{"formula": "B2 NiMn", "sg": "Pm-3m", "case": "on the lattice of NiGa", "xc": "DFT-PBE", "magnetic moment [μB/atom]": 2.18}
{"formula": "Mn₂VPb₂O₈", "sg": "P2₁/m, #11", "xc": "PBE+U", "magnetic moment [μB/atom]": 0.54}
{"formula": "WTi₃O₈", "sg": "C2/m, #12", "case": "+1% (001) biaxial strain", "xc": "DFT-r2SCAN", "magnetic moment [μB/atom]": 0.17}
{"formula": "RbMnTa₂O₇", "sg": "Pmc2₁, #26", "xc": "DFT-r2SCAN", "magnetic moment [μB/atom]": 0.36}
{"formula": "CrNbN₂", "sg": "P-6m2, #187", "xc": "DFT-PBEsol", "remark": "not the ground state", "magnetic moment [μB/atom]": 0.27}
{"formula": "La4MnFe3Si4", "sg": "P-4m2", "xc": "DFT-PBEsol", "magnetic moment [μB/atom]": 0.13}
{"formula": "La₂FeAlO₆", "sg": "P4/mmm, #123", "xc": "DFT-PBEsol", "remark": "doubtful", "magnetic moment [μB/atom]": 0.23}
{"formula": "LiCoF4", "sg": "P21/c", "case": "+2% uniaxial strain along [010]", "xc": "revPBE", "magnetic moment [μB/atom]": 0.00}
{"formula": "ZnMnAs", "sg": "P4/nmm, #129", "xc": "DFT-r2SCAN", "magnetic moment [μB/atom]": 0.00}
{"formula": "tetragonal BFO", "case": "under an applied pressure of 2 GPa", "lab value": "BiFeO3 (perovskite): saturation moment per atom = 0.01 μB (in a saturating field, 5 K, weak ferromagnetism of canted antiferromagnet, epitaxial film, SQUID magnetometry)", "xc": "DFT-r2SCAN", "magnetic moment [μB/atom]": 0.00}
{"formula": "Fe2GaO4", "sg": "Imma", "case": "-1.2% biaxial strain in the (001) plane", "lab value": "unstrained Fe2GaO4 (spinel, Fd-3m): saturation moment per atom = 0.679 μB (quenched)", "xc": "DFT-PBE", "magnetic moment [μB/atom]": 0.07}
{"formula": "Bi₂Mn₂O₃Se₂", "sg": "I4/mmm, #139", "case": "+3% uniaxial strain parallel to [100]", "xc": "DFT (LDA)", "remark": "not the ground state", "magnetic moment [μB/atom]": 0.94}
{"formula": "FeAl2O4F", "sg": "P1", "xc": "DFT-r2SCAN", "magnetic moment [μB/atom]": 0.21}
{"formula": "MnAuNiIn", "sg": "F-43m, #216", "xc": "DFT (LDA)", "magnetic moment [μB/atom]": 1.00}
{"formula": "Li₂Fe₃TeO₈", "sg": "P6₃mc, #186", "case": "under an applied pressure of 1.5 GPa", "xc": "DFT-PBE", "magnetic moment [μB/atom]": 0.91}
{"formula": "CrSe₂ (chromium diselenide)", "sg": "Pa-3, #205", "xc": "rev-vdW-DF2", "magnetic moment [μB/atom]": 0.70}
{"formula": "YFe3", "sg": "R-3m", "case": "+2% biaxial strain in the (0001) plane", "lab value": "unstrained YFe3 (R-3m): saturation moment per atom = 1.25 μB", "xc": "DFT-PBEsol", "magnetic moment [μB/atom]": 1.27}
{"formula": "NiCoAl5", "sg": "R3m", "xc": "DFT-PBEsol", "magnetic moment [μB/atom]": 0.07}
{"formula": "CaMnSO₂", "sg": "P4/mmm, #123", "xc": "WC", "magnetic moment [μB/atom]": 0.00}
{"formula": "MnFe₄", "sg": "I4/mmm, #139", "xc": "LDA (VWN)", "remark": "doubtful", "magnetic moment [μB/atom]": 1.31}
{"formula": "Fe₂Ru₃Ni₃", "sg": "Pmmm, #47", "xc": "DFT-PBEsol", "magnetic moment [μB/atom]": 0.77}
{"formula": "NaCrMo₂O₈", "sg": "C2/c, #15", "xc": "DFT-r2SCAN", "magnetic moment [μB/atom]": 0.00}
{"formula": "Fe₄MnO₈", "sg": "C2/m, #12", "xc": "PBE+U", "magnetic moment [μB/atom]": 0.23}
{"formula": "MnTe₂ (manganese ditelluride)", "sg": "P6₃/mmc, #194", "xc": "rev-vdW-DF2", "magnetic moment [μB/atom]": 0.85}
{"formula": "TbN (terbium mononitride)", "sg": "Fm-3m, #225", "case": "+1.6% uniaxial strain parallel to [111]", "lab value": "unstrained TbN (Fm-3m): saturation moment per atom = 3.15 μB (0 K)", "xc": "DFT-PBEsol", "magnetic moment [μB/atom]": 3.03}
{"formula": "NaCrSe₂", "sg": "R-3m, #166", "case": "-0.75% uniaxial strain parallel to [1-100]", "lab value": "unstrained NaCrSe2 (R-3m): saturation moment per atom = 0.75 μB (single crystal, in a saturating field, 2 K, SQUID magnetometry)", "xc": "DFT (LDA)", "magnetic moment [μB/atom]": 0.75}
{"formula": "La₂NiO₄", "sg": "Fmmm, #69", "xc": "DFT-PBEsol", "magnetic moment [μB/atom]": 0.00}
{"formula": "MnCoTe₂", "sg": "P-3m1, #164", "xc": "DFT-r2SCAN", "magnetic moment [μB/atom]": 1.50}
{"formula": "NbVO₄", "sg": "Pmn2₁, #31", "case": "+2.25% uniaxial strain parallel to [010]", "xc": "DFT-PBE", "magnetic moment [μB/atom]": 0.32}
{"formula": "MgCu₃O₄", "sg": "P-43m, #215", "case": "under an applied pressure of 12 GPa", "xc": "DFT-PBEsol", "magnetic moment [μB/atom]": 0.00}
{"formula": "La₂Mn₃AuSi₄", "sg": "P-4m2, #115", "xc": "DFT (LDA)", "remark": "doubtful", "magnetic moment [μB/atom]": 0.54}
{"formula": "TiReS₄", "sg": "P-6m2, #187", "xc": "PBE+D3(BJ)", "magnetic moment [μB/atom]": 0.08}